First-principles data

formula & space group & case & expt. & theory & remark & result \\
\hline
HfZr$_{2}$TiO$_{8}$ & C222 & - & - & DFT-PBEsol & - & longest center-to-vertex distance in the Zr coordination polyhedron 2.164 Å \\
HfZrTi$_{2}$Si$_{8}$ & Cm & biaxial ε$_{∥}$ = +2.4%, (001) plane & - & PET-OMAD-S (machine-learned potential) & - & strain-induced change in total energy 14.87 meV/atom; mean in-plane stress σ$_{∥}$ (positive = tensile) 6.422 GPa \\
HfTi$_{2}$NbSi$_{4}$ & Pmmm & - & - & optB86b-vdW & - & calculated band gap 0.00 eV \\
YSc$_{2}$InN$_{4}$ & I-4m2 & under uniaxial strain of -3% in the [110] direction & - & GW (G₀W₀@PBE) & - & calculated band gap 1.38 eV \\
TiS & P6$_{3}$/mmc & - & volume = 15.18 Å³/atom (diffraction) & PET-OMAD-S (machine-learned potential) & - & V/N 14.3 Å3/atom \\
Ti$_{3}$Co$_{3}$Ge$_{2}$Si & P-6 & biaxial ε$_{∥}$ = +1%, (0001) plane & - & DFT-PBEsol & - & DOS within ~0.2 eV of E$_{F}$ 0.843 states/eV per atom; strain-induced change in total energy 2.223 meV/atom; mean in-plane stress σ$_{∥}$ (positive = tensile) 2.656 GPa \\
Ni$_{2}$Cu$_{3}$Al$_{5}$ & P4/mmm & - & - & DFT (LDA) & - & DOS within ~0.2 eV of E$_{F}$ 0.212 states/eV per atom \\
ordered W$_{0.5}$Mo$_{0.5}$S$_{2}$ & - & nanosheet, uniaxially strained in-plane by +3%, normal to a shortest lattice vector, remaining dimensions unchanged & - & HSE03 & - & E$_{vac}$ − E$_{CBM}$ 4.16 eV \\
WSSe & P-6m2 & +2% biaxial (0001) strain at constant perpendicular cell length & - & PBE+D3(BJ) & - & mean NN distance 2.485 Å; distance from selenium to the closest atom in its first coordination shell 2.534 Å; longest center-to-vertex distance in the Se coordination polyhedron 2.534 Å \\
ZrNb$_{2}$ & Fd-3m & - & - & PET-OMat-S (machine-learned potential) & - & V/N 20.4 Å3/atom \\
YPbPI2 & P-6m2 & - & - & PBE+D3(BJ) & doubtful & relative permittivity ε$_{r}$ (electronic contribution, averaged over directions) 7.067; static refractive index n(0) averaged over directions 2.658 \\
PAsO$_{4}$ & Pnma & biaxial ε$_{∥}$ = -2%, (100) plane & - & rev-vdW-DF2 & doubtful & m$_{h}$* (harmonic average over directions) 4.262 m_e \\